{"compound": "HfZrCrN3", "space_group": "P3m1", "method": "DFT (r2SCAN)", "electronic density of states near the Fermi level (within about 0.4 eV) [states/eV per atom]": 0.267, "highest spin magnetic moment among all atomic sites [μB]": 2.330}
{"compound": "SnGe4STe4", "space_group": "R3m", "system": "+1.5% biaxial strain in the (11-20) plane, other dimensions held", "method": "rev-vdW-DF2", "energy relative to the unstrained structure [meV per atom]": 3.046, "average in-plane normal stress (+ tensile, − compressive) [GPa]": 1.240}
{"compound": "monoclinic TaTiCN", "space_group": "Cm", "method": "PET-MAD-S 1.6 (machine-learned potential)", "average volume per atom [Å³/atom]": 10.4}
{"compound": "trigonal ZnMnSeTe", "space_group": "P3m1", "method": "DFT-LDA", "remark": "not the ground state", "net magnetic moment μ [μB per atom]": 1.15}
{"compound": "orthorhombic PtCr3AsP", "space_group": "Pmc2_1", "method": "DFT (PBE)", "net magnetic moment μ [μB per atom]": 0.00}
{"compound": "FeCoPtNi", "space_group": "Pmmm", "system": "-1.6% biaxial strain in the (001) plane", "method": "SCAN", "net magnetic moment μ [μB per atom]": 1.52, "observed": "unstrained Fe0.25Co0.25Ni0.25Pt0.25 (alloy, Fm-3m): saturation moment per atom 1.456 μB (50 K, isothermal magnetization curve)"}
{"compound": "trigonal Co7Ge2Si2", "space_group": "P3m1", "system": "+2% biaxial strain in the (10-10) plane, other dimensions held", "method": "DFT-LDA", "average distance from each atom to its closest neighbor [Å]": 2.281, "shortest Si–X distance (X in the first shell) [Å]": 2.230, "maximum distance from Si to its first-shell neighbors [Å]": 2.625}
{"compound": "VSn3S6Se2", "space_group": "P2/m", "system": "+1.6% biaxial strain in the (001) plane", "method": "DFT-LDA", "electronic density of states near the Fermi level (within about 0.4 eV) [states/eV per atom]": 0.394, "spin polarisation of the electronic states near the Fermi level [%]": 40.33, "highest spin magnetic moment among all atomic sites [μB]": 0.866}